First-principles data

iridium (#166) by WC+SOC => calculated VBM–CBM gap 0.0 eV; vs experimental value: Ir (phase not stated): band gap 0 eV (metallic, no gap)
ZrW2C (#194) by HSE12s+SOC => DOS within ~0.2 eV of EF 0.542 states/eV per atom
FeCuC5N6O (I4mm) by r²SCAN+rVV10 => net magnetic moment μ 0.1 μB/atom
Y3Sc3PtSi2 (#189) by LDA => DOS within ~0.2 eV of EF 1.452 states/eV per atom
trisodium arsenide (#194) by LDA => V/N 23 Å³/atom; vs experimental value: volume 25.17 Å³/atom (diffraction)
CrRu2Sn (#166) by r²SCAN => enthalpy of formation -0.1 eV per atom
HfZrCr4 (#216) by PET-OMat-S (machine-learned potential) => V/N 15 Å³/atom
PdAuSn2 (#164) by GGA-PBEsol => ρph(300 K) in the ab plane 10.89 micro-ohm cm, phonon contribution to the c-axis resistivity at room temperature 16.78 micro-ohm cm, electron-phonon mass enhancement parameter λ 0.463, electron mean free path λ (300 K) 9.626 nm
aluminum orthovanadate (#216) by r²SCAN+D3(BJ)-ATM (remark: doubtful) => orientationally averaged effective hole mass (harmonic average) 1.815 m₀
TiVGe4 (#22) by HSE => ΘD (elastic) 501.0 K
Ga2AlPAs2 (#156), (0001)-plane biaxial strain: +0.75% by evGW0@r²SCAN => calculated VBM–CBM gap 1.9 eV
InAlSb2 (#115), (001)-plane biaxial strain: +0.8% by HSE => softest optical mode frequency at q = 0 (negative if unstable) 41.92 cm⁻¹
InGaN2 (P3m1), -3% uniaxial strain along [0001], other dimensions held by r²SCAN => energy relative to the unstrained structure 12.80 meV per atom, applied uniaxial stress (σ > 0 for tension) -9.800 GPa
Ca2PtGaN (P4/mmm) by PET-OMat-S (machine-learned potential) => V/N 20 Å³/atom
MgZrN2 (#166), (0001)-plane biaxial strain: -3% by PBEsol0 => calculated VBM–CBM gap 2.4 eV
InGa3As4 (Pmm2), +0.5% biaxial strain in the (010) plane by PET-OMAD-S (machine-learned potential) (remark: without LO-TO splitting) => top zone-centre optical mode 253 cm⁻¹
LaSc2In2Ga (I4/mmm) by PET-OMat-S (machine-learned potential) => V/N 24 Å³/atom
ZnO (I4/m) by r²SCAN => calculated VBM–CBM gap 1.5 eV; vs experimental value: ZnO (phase not stated): band gap 3.4 eV (intrinsic, undoped)
CsNaZn2P2 (#164) by r²SCAN => enthalpy of formation -0.5 eV per atom
Mg2AuAg (Fm-3m) by HSE (remark: doubtful: it includes the strain energy of another functional's geometry) => enthalpy of formation -0.4 eV per atom
YNi3Ag2 (P6/mmm) by SevenNet-l3i5 (machine-learned potential) => bulk modulus K 125 GPa
magnesium hexafluorogermanate (#225), lattice fixed to that of MgTiF6 by HSE => calculated VBM–CBM gap 7.9 eV
Ag4Ni (Fmmm) by r²SCAN => DOS within ~0.4 eV of EF 0.655 states/eV per atom, maximum zone-centre phonon frequency ω_max of the modelled cell 212.2 cm⁻¹
La2Rh4NiPdB2 (#139), uniaxial strain ∥ [001]: +1.5% by r²SCAN => V/N 15 Å³/atom